At the PET-OMat-S (machine-learned potential) level, hexagonal VMoP2 (P6_3/mmc) shows a volume of 14 Å³/atom.
According to r2SCAN, tetragonal CsCd4N2As (P4/mmm) has a volume of 23 Å³/atom.
At the PBEsol level, Al3GaO4 (C2) (-1% biaxial strain in the (001) plane) shows a volume of 13 Å³/atom.
At the r2SCAN level, tetragonal V5Pt3 (P-4m2) shows a volume of 14 Å³/atom.
At the PBEsol level, hexagonal La2Cu2PbSn (P-6m2) (-1.6% (0001) biaxial strain) shows a volume of 24 Å³/atom.
At the PBEsol level, hexagonal Ni7Ge (P-6m2) (+1.2% (0001) biaxial strain) shows a volume of 11 Å³/atom.
According to r2SCAN, monoclinic ordered Hf0.5Ti0.5Au (C2/m) (uniaxial strain ε = +3.6% along [100]) has a volume of 18 Å³/atom.
According to HSE06, tetragonal Na2CaBr4 (I4/mmm) has a volume of 35 Å³/atom.
At the PET-MAD-S 1.6 (machine-learned potential) level, tetragonal RbGaHf2O6 (P4/mmm) (at 2.5 GPa) shows a volume of 14 Å³/atom.
According to PBEsol, monoclinic ZnTi2Te4 (C2/m) has a volume of 24 Å³/atom.
According to mBEEF, PbHg2Te3 (P-3m1) has a volume of 29 Å³/atom.
According to HSE06, cubic LiZrIrSi (F-43m) has a volume of 15 Å³/atom.
According to MACE-MPA-0 (machine-learned potential), monoclinic Zr2V2B3 (C2/m) (+1% (010) biaxial strain) has a volume of 14 Å³/atom.
According to SevenNet-0 (machine-learned potential), T′-type La3Ni2O6 has a volume of 14 Å³/atom. Measurements on it find a volume of 13.83 Å³/atom (298 K, diffraction).
According to LDA+U, trigonal BaCa2CuSi2O8 (P-3m1) has a volume of 12 Å³/atom.
According to optB88-vdW, NbZn2Al (P4/mmm) has a volume of 15 Å³/atom.
At the r2SCAN level, CaLa2RhO6 (R-3) (-0.75% biaxial strain in the (0001) plane) shows a volume of 14 Å³/atom.
At the HSE06 level, hexagonal Zr6SiP2 (P-62m) shows a volume of 19 Å³/atom.
At the PBEsol level, tetragonal Ca2Au4GaGe3 (P-4m2) shows a volume of 20 Å³/atom.
According to AM05, cubic Pd2CuSn (Fm-3m) has a volume of 15 Å³/atom.
According to SevenNet-0 (machine-learned potential), trigonal Li2PbF6 (P-31m) has a volume of 12 Å³/atom.
At the MACE-MPA-0 (machine-learned potential) level, hexagonal GeSe (P6_3/mmc) (+1.2% (10-10) biaxial strain) shows a volume of 23 Å³/atom. In the lab, unstrained GeSe (Pnma) shows a volume of 22.91 Å³/atom (diffraction).
At the SevenNet-l3i5 (machine-learned potential) level, Sn2Pb3Si3 (Amm2) shows a volume of 32 Å³/atom.
According to PET-OMat-S (machine-learned potential), Pt2Ge (P63/mmc) has a volume of 16 Å³/atom.
At the AM05 level, tetragonal AgCd2InSe4 (I-42m) shows a volume of 28 Å³/atom.
At the PET-OMat-S (machine-learned potential) level, NbRh2 (Fd-3m) shows a volume of 16 Å³/atom.
According to PBEsol, Nb5Mo3 (P4/mmm) has a volume of 17 Å³/atom.
At the PBEsol level, tetragonal HfMn2Zn3 (P4/mmm) (remark: not the ground state) shows a volume of 14 Å³/atom.
At the MS2 level, D019 Ti3In shows a volume of 18 Å³/atom.
According to PET-OMat-S (machine-learned potential), trigonal Fe9Al3O2 (P-3m1) has a volume of 15 Å³/atom.
According to r2SCAN+D3(BJ), trigonal Hf3PtSe8 (P-3m1) (-3% (0001) biaxial strain) has a volume of 23 Å³/atom.
At the MACE-MPA-0 (machine-learned potential) level, hexagonal BaCo3Cu2 (P6/mmm) shows a volume of 16 Å³/atom.